Simulation summary

rSCAN predicts that tetragonal C3Si (P-4m2, #115) ((001) biaxial strain, ε = +2%) has a mean atomic volume of 8.2 Å3/atom. DFT-LDA predicts that La2TiMnO6 (Fm-3m) has a mean atomic volume of 11.0 Å3/atom. In the lab, BaMnSb2 (I4/mmm) at ambient pressure shows a volume of 31.22 Å³/atom (diffraction). r2SCAN meta-GGA predicts that tetragonal BaMnSb2 (I4/mmm, #139) (pressurized to 2 GPa) has a mean atomic volume of 29.6 Å3/atom. MACE-MPA-0 (machine-learned potential) predicts that Pb2TiSnO6 (P4/mmm) has a mean atomic volume of 13.2 Å3/atom. Experiment gives PbFCl (P4/nmm) a volume of 20.32 Å³/atom (diffraction). PET-OMat-S (machine-learned potential) predicts that matlockite (PbFCl) (P4/nmm, #129) has a mean atomic volume of 21.1 Å3/atom. MACE-MPA-0 (machine-learned potential) gives TbAl4 (Imma) a mean atomic volume of 19.0 Å3/atom. SevenNet-l3i5+D3(BJ) (machine-learned potential) predicts that monoclinic W3MoSe6Te2 (Pm, #6) ((001) biaxial strain, ε = -2.4%) has a mean atomic volume of 20.6 Å3/atom. Measurements on Ti (Im-3m) find a volume of 17.68 Å³/atom (298 K, diffraction). DFT (PBEsol) predicts that bcc Ti has a mean atomic volume of 16.6 Å3/atom. PET-OMAD-S (machine-learned potential) predicts that orthorhombic YReOs2Si2 (Cmmm, #65) (pressurized to 4.5 GPa) has a mean atomic volume of 15.7 Å3/atom. DFT-LDA gives orthorhombic Fe5Ni3 (Cmmm, #65) ((100) biaxial strain, ε = +1.2%) (remark: doubtful) a mean atomic volume of 10.3 Å3/atom. PET-OMAD-S (machine-learned potential) gives monoclinic CdSn2O3 (C2/m, #12) a mean atomic volume of 17.6 Å3/atom. In experiments on Fe (Fm-3m), the volume is 11.58 Å³/atom (diffraction). DFT (PBEsol) predicts that Fe (Fm-3m) has a mean atomic volume of 9.9 Å3/atom.